crystal; space group; functional; result; measured
cubic Sc2O3; Ia-3; r2SCAN0; calculated minimum direct band gap 6.88 eV; band gap = 6.0 eV (cubic)
scheelite-type MoBaO₄; No. 88; optB86b-vdW; volume per atom 16.6 A^3/atom; volume = 16.67 Å³/atom (298 K, diffraction)